DFT results

1. Al2IrRh [P4/mmm, No. 123]: GGA-PBE elastic constant C13 168.0 GPa, elastic constant C33 301.9 GPa, elastic constant C44 117.8 GPa, Poisson's ratio (Hill average) 0.304, longitudinal speed of sound in a polycrystal 5.662 km/s, transverse speed of sound in a polycrystal 3.005 km/s
2. LiOsO3 [R-3c], +1.5% biaxial strain in the (0001) plane: GGA-PBE strain normal to the (0001) plane -1.714 %
3. O4TiZr [P-4m2, No. 115]: GW (G0W0@LDA) theoretical band gap 3.86 eV [observed: O4TiZr (alloy, Pbcn): band gap 3.65 eV (diffuse reflectance at room temperature)]
4. AlGa2In3N6 [Cm, No. 8]: GGA-PBE shortest distance from Al to its first shell of neighbours 1.908 Å, longest distance from Al to its first shell of neighbours 2.008 Å
5. GaK2NaP2 [Ibam, No. 72], +3% strain applied along the [010] axis: GGA-PBE lattice constant a 6.584 Å, lattice constant b 15.07 Å, lattice constant c 6.397 Å, density 2.437 g/cm³, mean distance to the nearest neighbour 2.804 Å, shortest distance from P to its first shell of neighbours 2.485 Å [observed: GaK2NaP2 (Ibam): a = 6.613, b = 14.49, c = 6.401 Å (diffraction, on the paper's own axes); unstrained GaK2NaP2 (orthorhombic, Ibam): density 2.521 g/cm³ (X-ray density)]
6. AlLa2O6Ru [P4/mmm, No. 123], at 3 GPa: PET-OMat-S (machine-learned potential) volume 11.6 Å³ per atom
7. CdSnO3 [Pnma]: PET-OMat-S (machine-learned potential) volume 12.7 Å³ per atom
8. Al2MnO4 spinel [Fd-3m, No. 227]: GGA-PBE largest spin moment on one atom 4.363 μB [observed: ordered moment 3.3 μB (spinel, for Mn, neutron diffraction)]
9. InAl [R-3m], at 4 GPa: GGA-PBE density of states within about 0.2 eV of the Fermi level 0.419 states/eV per atom, mean Fermi velocity 13.94 10⁵ m/s
10. GeO8Si3 [Immm, No. 71], (010)-plane biaxial strain: +1.5%: HSE06@PBE theoretical smallest direct gap 5.397 eV
11. monoclinic Cl6K2Sn, (010)-plane biaxial strain: +0.8%: GGA-PBEsol energy relative to the unstrained cell 0.111 meV/atom, mean in-plane stress, positive in tension 0.124 GPa
12. Co2Ni5Pt [P4/mmm, No. 123]: AM05 volume 11.0 Å³ per atom